Simulation summary

* rhombohedral In3GaTe2Se2 (R3m, #160): r2SCAN+D3(BJ) (remark: without LO-TO splitting) highest zone-center phonon frequency 244 cm⁻¹
* cubic ScPtPdIn (F-43m, #216): DFT (r2SCAN) (remark: without LO-TO splitting) highest zone-center phonon frequency 216 cm⁻¹
* triclinic Cs2Hg3Zr2S8 (P-1, #2): DFT (r2SCAN) (remark: without LO-TO splitting) highest zone-center phonon frequency 382 cm⁻¹
* orthorhombic BeHgCdTe3 (Imm2, #44): SevenNet-0 (machine-learned potential) (remark: without LO-TO splitting) highest zone-center phonon frequency 425 cm⁻¹
* hexagonal TiS (titanium monosulfide) (P-6m2, #187), +1.5% shear strain between [1-100] and [0001]: DFT (LDA) (remark: without LO-TO splitting) highest zone-center phonon frequency 401 cm⁻¹
* orthorhombic Ga2Al2N3P (Cmm2, #35): hybrid DFT (HSE06) (remark: without LO-TO splitting) highest zone-center phonon frequency 613 cm⁻¹
* tetragonal Al2SnTe (I-42d, #122): r2SCAN+D3(BJ) (remark: without LO-TO splitting) highest zone-center phonon frequency 346 cm⁻¹
* monoclinic KNaCdO2 (C2/m, #12): DFT (r2SCAN) (remark: without LO-TO splitting) highest zone-center phonon frequency 475 cm⁻¹
* BaS2 (Immm), +1.2% biaxial strain in the (010) plane: GAM (remark: without LO-TO splitting) highest zone-center phonon frequency 533 cm⁻¹ [measured: BaS2 (C2/c): highest zone-centre phonon 474 cm⁻¹ (nanostructure, Raman)]
* cubic KLiSO4 (lithium potassium sulfate) (F-43m, #216): SevenNet-0 (machine-learned potential) (remark: without LO-TO splitting) highest zone-center phonon frequency 1081 cm⁻¹
* cubic IrPS (P2_13, #198), +2.4% uniaxial strain along [001]: DFT (PBEsol) (remark: without LO-TO splitting) highest zone-center phonon frequency 464 cm⁻¹
* tetragonal LaHf2In3 (P4/mmm, #123): DFT (PBEsol) (remark: without LO-TO splitting) highest zone-center phonon frequency 150 cm⁻¹
* monoclinic Y4HfZrN6 (C2/m, #12): PET-MAD-S 1.6 (machine-learned potential) (remark: without LO-TO splitting) highest zone-center phonon frequency 559 cm⁻¹
* monoclinic VF5 (vanadium pentafluoride) (Cc, #9), at 0.5 GPa: HSE06+D3(BJ) (remark: without LO-TO splitting) highest zone-center phonon frequency 874 cm⁻¹
* Zn2AsBr (I-42d), on the lattice of Zn2PBr: DFT (r2SCAN) (remark: without LO-TO splitting) highest zone-center phonon frequency 313 cm⁻¹
* ZnO (F-43m), +2.4% uniaxial strain along [001]: PET-OMAD-S (machine-learned potential) (remark: without LO-TO splitting) highest zone-center phonon frequency 389 cm⁻¹ [measured: ZnO (P63mc): highest zone-centre phonon 552 cm⁻¹ (the silent B1 mode, at 10 K, by inelastic neutron scattering, on a single crystal)]